## NaBaSF (space group P4/nmm), +2.4% uniaxial strain along [001]
PBEsol results
atomic volume: 22.1 Å3/atom

## C49 TiSi2 (space group Cmcm), +1.5% uniaxial strain along [001]
LDA results
atomic volume: 13.8 Å3/atom
observed: unstrained TiSi2 (Fddd): volume = 14.14 Å³/atom (diffraction)

## Br4 Cs3 Fr3 H2 (space group C2/m)
PET-MAD-S 1.6 (machine-learned potential) results
atomic volume: 44.2 Å3/atom

## Sc4RhPd3 (space group P4/mmm)
vdW-DF3-opt1 results
atomic volume: 17.2 Å3/atom

## Cd1 S1 Sb4 Tl4 (space group R3m)
optB88-vdW results
atomic volume: 37.2 Å3/atom

## Ru2RhNiAl4 (space group Pmm2), -2% uniaxial strain along [100]
HISS results
atomic volume: 12.5 Å3/atom

## As1 Au1 O4 (space group I-4)
MACE-MPA-0 (machine-learned potential) results
atomic volume: 14.7 Å3/atom

## Ba1 F1 Mg1 Sb1 (space group P4/nmm)
PET-OMAD-S (machine-learned potential) results
atomic volume: 25.3 Å3/atom